Computed values

crystal & space group & case & theory & remark & computed E$_{gap}$ [eV] & measured \\
\hline
cubic Cd$_{3}$ZnO$_{4}$ & P$\bar{4}$3m & - & rev-vdW-DF2 & - & 0.00 & Cd3ZnO4 (alloy, Fm-3m): optical gap = 2.8 eV \\
orthorhombic Cu$_{2}$CdGeS$_{2}$Te$_{2}$ & Fmm2 & - & HSE06 & - & 0.83 & - \\
monoclinic MgPb$_{2}$SnSe$_{4}$ & C2/m & - & AM05 & - & 0.27 & - \\
orthorhombic K$_{5}$H$_{4}$F & Immm & - & r2SCANh & - & 4.70 & - \\
rhombohedral SrSn$_{2}$As$_{2}$ & R$\bar{3}$m & - & PBEsol+D3(BJ) & - & 0.00 & - \\
V3Zn6Al2Ga & C2/m & -1.5% biaxial strain in the (001) plane & PBEsol+DMFT & - & 0.00 & - \\
τ-MnAl & P4/mmm & -0.8% biaxial strain in the (110) plane & PBEsol+DMFT & - & 0.00 & - \\
In2GaAsSb2 & P-4m2 & - & HISS & - & 0.60 & - \\
orthorhombic Al$_{3}$SnCu$_{2}$ & Fmm2 & - & optB86b-vdW & - & 0.00 & - \\
Mg5CdTe6 & P31m & - & M05-2X & - & 5.17 & - \\
orthorhombic SrCaMg$_{4}$Al$_{2}$Sn$_{2}$ & Amm2 & - & HSE12 & - & 0.00 & - \\
Pb3O4 & Pbam & -1.5% biaxial strain in the (100) plane & HSE06 & - & 1.95 & unstrained Pb3O4 (red lead, P42/mbc): band gap = 2.25 eV \\
tetragonal HfZrMoCo & P4mm & - & vdW-DF2 & - & 0.00 & - \\
hexagonal Ba$_{2}$MgCl$_{6}$ & P$\bar{6}$2m & - & HSE06 & - & 4.84 & - \\
orthorhombic Ba$_{2}$Au$_{2}$Zn & Immm & - & HSE06 & - & 0.00 & - \\
orthorhombic Sr$_{4}$Au$_{4}$As$_{3}$P & Imm2 & -1.5% (001) biaxial strain & PBE0 & - & 1.27 & - \\
o-hafnium dioxide & Pca2$_{1}$ & -3% strain applied along the [001] axis & PBEsol & - & 4.43 & unstrained HfO2 (monoclinic, P21/c): band gap = 5.7 eV \\
tetragonal BaYPt$_{2}$ & P4/mmm & at the lattice parameters of CaYPt$_{2}$ & HSEsol+SOC & - & 0.00 & - \\
orthorhombic Al$_{4}$NPAs$_{2}$ & Amm2 & at the lattice parameters of Ga$_{4}$NPAs$_{2}$ & HISS & - & 0.42 & - \\
rhombohedral Zn$_{3}$Mg$_{2}$STe$_{4}$ & R3m & at the lattice parameters of Cd$_{3}$Mg$_{2}$STe$_{4}$ & r2SCANh & - & 1.26 & - \\
tetragonal NaCuHgSiS$_{4}$ & I$\bar{4}$ & - & HSE06 & - & 1.82 & - \\
orthorhombic Cd$_{2}$HgSTe$_{2}$ & Imm2 & - & PBEsol & doubtful: the gap is so narrow that the bands may be crossed or inverted & 0.05 & - \\
orthorhombic La$_{2}$S$_{2}$Te & Immm & - & HSE06 & - & 2.76 & - \\
orthorhombic Cs$_{2}$NaInBr$_{3}$Cl$_{3}$ & Fmm2 & - & M06-HF & - & 9.15 & - \\